{"compound": "wurtzite AlAs", "space_group": "P63mc", "method": "DFT-PBE", "volume per atom [Å3/atom]": 23.5, "measured": "AlAs (F-43m): volume 22.67 Å³/atom (diffraction)"}
{"compound": "In3GaP2As2", "space_group": "#6", "method": "DFT-PBEsol", "volume per atom [Å3/atom]": 25.4}
{"compound": "tungsten trisulfide", "space_group": "#113", "method": "DFT-PBE", "volume per atom [Å3/atom]": 38.4}
{"compound": "hexagonal tungsten(VI) oxide", "space_group": "#191", "system": "+1.6% uniaxial strain along [0001]", "method": "PET-OMAD-S (machine-learned potential)", "volume per atom [Å3/atom]": 15.3, "measured": "unstrained WO3 (P6/mmm): volume 14.99 Å³/atom (diffraction)"}
{"compound": "β-manganese pyrovanadate", "system": "+3% uniaxial strain along [100]", "method": "DFT-r2SCAN", "volume per atom [Å3/atom]": 12.6, "measured": "unstrained Mn2V2O7 (C2/m): volume 12.85 Å³/atom (diffraction)"}
{"compound": "cubic perovskite CaMoO3", "space_group": "#221", "method": "PET-MAD-S 1.6 (machine-learned potential)", "volume per atom [Å3/atom]": 12.1, "measured": "CaMoO3 (Pnma): volume 11.84 Å³/atom (diffraction)"}
{"compound": "C", "space_group": "R-3", "method": "SevenNet-l3i5 (machine-learned potential)", "volume per atom [Å3/atom]": 5.7, "measured": "C (Fd-3m): volume 5.67 Å³/atom (303 K, diffraction)"}
{"compound": "clinopyroxene NaTiSi2O6", "system": "-1.5% uniaxial strain along [100]", "method": "DFT-PBE", "volume per atom [Å3/atom]": 11.1, "measured": "unstrained NaTiSi2O6 (C2/c): volume 10.95 Å³/atom (298 K, diffraction)"}
{"compound": "Cd2SeTe", "space_group": "#160", "system": "-1.2% biaxial strain in the (0001) plane", "method": "bond-order (force field)", "volume per atom [Å3/atom]": 30.2}
{"compound": "MoReSTe3", "space_group": "#156", "method": "r2SCAN+rVV10", "volume per atom [Å3/atom]": 23.8}
{"compound": "Mo2S3Se", "space_group": "Imm2", "system": "+3% biaxial strain in the (001) plane", "method": "PET-OMat-S+D3(BJ) (machine-learned potential)", "volume per atom [Å3/atom]": 18.9}
{"compound": "IrPt2NiSi4", "space_group": "#6", "system": "+0.75% biaxial strain in the (100) plane", "method": "DFT-PBE", "volume per atom [Å3/atom]": 14.5}